Q: What does HSE06 give for SrLaGaReO6 in R3?
A: The E_f is -2.45 eV/atom.

Task: estimate the r2SCAN result for Hf₃WN₆ in R3.
Answer: magnetic moment 0.00 μB/atom

Q: What does r2SCAN give for Pd8Be7 in Pm-3m?
A: The bulk modulus K is 181 GPa.

Task: estimate the r2SCAN+U result for Fe₂F₅ in C2/c.
Answer: maximum magnetic moment on an individual atom 4.05 μ_B and μ_0M_s 0.00 T

Q: What does r2SCAN give for W₃O₅ in P1̄?
A: The atomic volume is 12.5 Å^3/atom.

Q: What does r2SCAN+rVV10 give for ZnBe₂S₃ in Cc?
A: The density is 3.13 g/cm3, the energy above the convex hull of competing phases is 15 meV atom⁻¹ and the atomization energy per atom is 4.25 eV/atom.

Task: estimate the r2SCAN result for Zr₆MnRu₃Ga₂O₂ in Imm2.
Answer: density 8.17 g/cm3, energy above the convex hull of competing phases 63 meV atom⁻¹, atomization energy per atom 6.08 eV/atom and electronic DOS g(EF) 0.61 per eV per atom

Task: estimate the r2SCAN+rVV10 result for YSn₂TaN₄ in C2/c.
Answer: E_f -0.68 eV/atom

Q: What does r2SCAN give for LaTiN₂ in P4/nmm?
A: The minimum optical phonon frequency at q = 0 is 104 cm^-1 and the highest zone-centre vibrational wavenumber excluding the longitudinal-optical (LO) shift is 656 cm^-1.

Q: What does r2SCAN give for the (101̄4) surface plane of Mg₂HfZrO₆ in R3?
A: The surface energy γ is 1.19 J m-2.

Q: What does r2SCAN+rVV10 give for Ca₂NiP₂ in C2/m (no spin)?
A: The calculated bandgap energy is 0.00 eV.

Q: What does r2SCAN give for AgPtAuO₂ in P3m1?
A: The calculated bandgap energy is 0.00 eV.

Q: What does r2SCAN give for AgVF₇ in Imma?
A: The calculated bandgap energy is 1.04 eV.

Task: estimate the PBEsol+DMFT at 600 K with a fixed double counting, paramagnetic result for Cr₃TeSe₂ in R3̄m.
Answer: DMFT-calculated electronic gap of the paramagnet 0.0 eV, maximum instantaneous local moment along a single axis (DMFT) 4.19 μ_B and max. long-lived local moment mz (DMFT, PM phase) 4.07 μ_B

Task: estimate the r2SCAN+rVV10 result for CuPt-ordered InSb₀.₅As₀.₅.
Answer: density 5.64 g/cm3, energy above the convex hull of competing phases 27 meV atom⁻¹, atomization energy per atom 3.04 eV/atom and electronic DOS g(EF) 0.01 per eV per atom

Q: What does r2SCAN+rVV10 give for RhIr₂S₅ in P1̄ (remark: the magnetic order is undecided)?
A: The magnetic moment is 0.00 μB/atom.

Task: estimate the r2SCAN+U result for SrMnO₃ in C222₁.
Answer: maximum magnetic moment on an individual atom 2.51 μ_B, μ_0M_s 0.00 T and energy by which FM order is favored over the best competing order -59 meV per magnetic atom
In the lab, SrMnO3 (C2221) shows an ordered moment of 2.27 μB (for Mn, at a low temperature, by neutron diffraction, on a powder).

Task: estimate the HSE06, with r2SCAN's spin-orbit correction result for TeS7 in P21 (light: 450, lifetime: 1, gap: HSE06, bands: semilocal).
Answer: calculated absorber band gap in the cell 2.52 eV

Q: What does r2SCAN give for Y6CrGe in C2/m?
A: The density is 4.70 g/cm3, the energy above the convex hull of competing phases is 82 meV atom⁻¹, the atomization energy per atom is 4.24 eV/atom and the electronic DOS g(EF) is 0.72 per eV per atom.

Q: What does r2SCAN give for Co₂Sn₃Te₃ in R3̄?
A: The bulk modulus K is 80 GPa.

Task: estimate the r2SCAN result for Ca₃IrO₅ in Pmma.
Answer: atomic volume 14.2 Å^3/atom

Task: estimate the the RPA on the spins' coupling (on r2SCAN+U's orbitals) result for Sr₃Co₂O₅Br₂ in Cmce.
Answer: energy of antiparallel relative to parallel spins in the random phase approximation -247 meV per magnetic atom

Task: estimate the r2SCAN+rVV10 result for Ga₂SnO₃ in P1̄.
Answer: density 6.38 g/cm3, energy above the convex hull of competing phases 53 meV atom⁻¹, atomization energy per atom 4.75 eV/atom and electronic DOS g(EF) 0.08 per eV per atom

Task: estimate the r2SCAN+rVV10 result for Mn2VS3 in P63/mcm.
Answer: E_f -1.17 eV/atom